Calculated properties

r2SCAN+U gives Cr3Na3O8Ti (space group R-3m) a formation energy of -2.47 eV/atom.

r2SCAN+rVV10 gives BiEuSn (space group I4_1/amd) a volume per atom of 29.0 Å³ per atom.

r2SCAN predicts that AgCoCs3O4 (space group C2/m) has a theoretical lowest direct bandgap of 1.33 eV.

r2SCAN+rVV10 predicts that RbAuBr2 (space group Pnma) has a volume per atom of 33.0 Å³ per atom.

PBE gives CrF10Mn3 (space group P-1) a mass density of 3.54 g/cm^3, a formation energy ΔE_cp relative to the most competing phases of -7 meV atom⁻¹ and a cohesive energy of 4.42 eV/atom.

r2SCAN gives Mo6NbS8 (space group R-3) a mass density of 5.91 g/cm^3, a cohesive energy of 5.01 eV/atom and a total DOS at the Fermi energy of 0.283 per eV per atom.

HSEsol predicts that Ca3Cl3KSi (space group Pm-3m) has a net magnetization of 0.00 Bohr magnetons per atom.

r2SCAN predicts that AsLi4PbRh2 (space group I-42d) (ISPIN = 1) has a theoretical electronic band gap of 0.00 eV.

r2SCAN+D4 predicts that S4O7F8 (space group P1) has a formation energy of -1.59 eV/atom.

r2SCAN gives CsNp2O7 (space group P4/nmm) a formation energy of -2.71 eV/atom.

GW (G0W0 from r2SCAN) predicts that MgSiF6 (magnesium fluosilicate) (space group R-3) (start: r²SCAN) has a theoretical electronic band gap of 13.75 eV.

r2SCAN gives CdNi4Ti (space group F-43m) a formation energy of -0.23 eV/atom.

r2SCAN+U gives doubly ordered perovskite NaNiO6WY a maximum magnetic moment on an individual atom of 1.70 μB, a magnetisation μ_0M of 0.00 T and an energy of the lowest non-ferromagnetic order relative to the ferromagnetic state of -4 meV per magnetic atom.

PBE predicts that Al3FeSc3Si2 (space group P-62m) has a mass density of 3.63 g/cm^3, a cohesive energy of 4.74 eV/atom and a total DOS at the Fermi energy of 0.30 per eV per atom.

r2SCAN+U gives Co2Mg2NiO5 (space group Immm) a maximum magnetic moment on an individual atom of 2.58 μB, a magnetisation μ_0M of 0.00 T and an energy of the lowest non-ferromagnetic order relative to the ferromagnetic state of -76 meV per magnetic atom.

r2SCAN gives PdPtSe2 (space group P4_2/m) a net magnetization of 0.00 Bohr magnetons per atom.

r2SCAN+U gives Al3V5O12 (space group P1) a volume per atom of 9.6 Å³ per atom.

r2SCAN gives Cs2S3Ti (space group Cmcm) a r2SCAN starting-point direct band gap of 1.55 eV.

r2SCAN predicts that Pb2O3 (dilead trioxide) (space group R-3) has a volume per atom of 17.8 Å³ per atom. In the lab, Pb2O3 (P21/c) shows a volume of 15.28 Å³/atom (diffraction).

r2SCAN gives corundum-type divanadium trioxide (space group R-3c) a mass density of 5.02 g/cm^3, a formation energy ΔE_cp relative to the most competing phases of -38 meV atom⁻¹, a cohesive energy of 6.23 eV/atom and a total DOS at the Fermi energy of 0.45 per eV per atom. Measurements on it find a density of 4.87 g/cm³ (corundum, given as specific gravity) and a cohesive energy of 6.21 eV per atom (heats of formation).

BEEF-vdW predicts that Mn2OSe (space group I-42d) has a formation energy of -1.08 eV/atom.

r2SCAN+rVV10 gives CrBrCl (space group Pmn21) a formation energy of -1.20 eV/atom.

HSE06 gives MgHfN2 (space group R-3m) a volume per atom of 11.2 Å³ per atom.

PBEsol gives Ir2LuPa (space group C2/m) a mass density of 16.27 g/cm^3 and a total DOS at the Fermi energy of 0.81 per eV per atom.